First-principles data

[DFT-PBEsol] CoCuAl (No. 74), P = 8 GPa: largest Co–ligand distance in the first coordination shell = 2.324 angstrom, volume strain εV = -4.293 %
[rVV10] HfSSe (P3m1), +2% uniaxial strain along [11-20]: computed band gap = 0.73 eV
[DFT-HSE06] wurtzite cadmium selenide (No. 186): computed band gap = 1.63 eV; vs expt.: band gap = 1.74 eV (hexagonal)
[rVV10] ZnAl2P2I2 (No. 160), P = 4 GPa: volume strain εV = -10.37 %
[GFN1-xTB (tight binding)] Ti2CN (No. 12), chemically ordered, C2/m: volume per atom = 9.5 Å³ per atom
[r2SCAN+rVV10] Nd2NiO4 (No. 139), P = 9 GPa (remark: not the ground state): maximum spin magnetic moment on a single atom = 2.971 Bohr magnetons; vs expt.: Nd2NiO4 (low-temperature tetragonal (LTT) Ruddlesden-Popper, P42/ncm) at ambient pressure: ordered moment = 3.2 μB (powder, for Nd, 1.5 K, earlier experiment)
[DFT (LDA)] half-Heusler ScPtSb: formation enthalpy = -1.17 eV atom⁻¹
[DFT (LDA)] ZrMoCS (No. 187), (0001) plane strained biaxially by +1%: N(E) within ~0.4 eV of EF = 0.524 states/eV per atom
[DFT (LDA)] cobalt bromide, isolated sheet: maximum spin magnetic moment on a single atom = 2.280 Bohr magnetons
[DFT-PBEsol] ScPb2NbO6 (No. 38), +2% (001) biaxial strain, out-of-plane dimension fixed (remark: doubtful): min. Pb–1NN distance = 2.367 angstrom
[DFT (LDA)] B2SbAs (No. 160): computed Eg (direct) = 1.106 eV
[DFT-PBEsol] chalcopyrite AGSe: volume per atom = 24.8 Å³ per atom; vs expt.: volume = 24.26 Å³/atom (diffraction)